γ-glycine (C2H5O2N)
functional: r2SCAN+D4
calculated min. direct gap: 5.62 eV
experimental value: optical gap = 4.86 eV (UV-vis transmission)

SrAs [P-62m], wavelength: 633, thickness: 10
functional: PBEsol
solar absorptance of a flat surface: 66 %
light transmittance τ_v of a layer of thickness 10 nm under daylight illumination: 35 %
spectral bandwidth of optical hyperbolicity: 0.00 eV
polarization contrast in reflectance at 633 nm: 25 points

Tc3N [P-6m2]
functional: r2SCAN
volume per atom: 11.9 Å³/atom

RaAc3Bi4 [Pm-3m]
functional: isotropic Eliashberg theory in PBEsol
isotropic Eliashberg T_c: 0.0 K

BaAl2Se4 [Cccm], gap: G0W0, wavelength: 230, thickness: 500
functional: an independent-particle absorption spectrum (r2SCAN, shifted to G0W0's gap)
calculated offset of the absorption edge above E_g: 0.31 eV
refractive index at 230 nm: 3.01
birefringence at 230 nm: 0.208

Sr3O2(O2) [Cm]
functional: r2SCAN
static dielectric constant κ: 19.2

Li2CdSnS4 [I-42m]
functional: HSE06
calculated band gap: 2.99 eV
experimental value: Li2CdSnS4 (Pmn21): band gap = 3.26 eV (powder, diffuse reflectance)

SrSiH [Cmcm]
functional: r2SCAN+rVV10
mass per unit volume: 3.27 g/cm3
E_hull (compound itself excluded from the hull): 66 meV/atom
E_coh: 3.53 eV/atom
density of states at the Fermi level: 0.23 per eV per atom

MgS2 [Pnma]
functional: time-dependent r2SCAN
main EELS peak energy (TDDFT): 19.0 eV

A15 Zr3Sn [Pm-3n]
functional: PBEsol
mass per unit volume: 7.56 g/cm3
density of states at the Fermi level: 1.54 per eV per atom

KLiBeF4 [P6_3]
functional: r2SCAN+rVV10
mass per unit volume: 2.37 g/cm3
E_hull (compound itself excluded from the hull): 4 meV/atom
E_coh: 4.78 eV/atom

GaGeTe [R-3m]
functional: rev-vdW-DF2
mass per unit volume: 5.28 g/cm3
E_hull (compound itself excluded from the hull): 2 meV/atom
density of states at the Fermi level: 0.01 per eV per atom
experimental value: density = 5.3 g/cm³ (rhombohedral, directly measured, below X-ray density)

BiPSe2S2 [P-1]
functional: r2SCAN+D4
mass per unit volume: 4.87 g/cm3
E_hull (compound itself excluded from the hull): 3 meV/atom

SrLaPtAs [R3m]
functional: r2SCAN+rVV10
volume per atom: 28.9 Å³/atom

CaCrO4 [I4_1/amd]
functional: r2SCAN+rVV10
heat of formation: -2.56 eV/atom
experimental value: formation enthalpy = -1379 kJ/mol, or -2.382 eV/atom (298.15 K)

BaB5C [P4mm]
functional: r2SCAN
phonon-limited resistivity at 300 K along the most conductive direction (r2SCAN): 6.72 μΩ-cm
resistivity anisotropy ρ_max/ρ_min (r2SCAN): 1.08
phonon-limited resistivity at 77 K from the Ziman formula (r2SCAN): 0.39 μΩ-cm
temperature coefficient of resistivity (TCR) due to electron-phonon scattering at 300 K, calculated with r2SCAN: 0.595 % per K
electron momentum relaxation time at 300 K (Drude model): 23.9 fs
Drude plasma frequency calculated with r2SCAN: 5.45 eV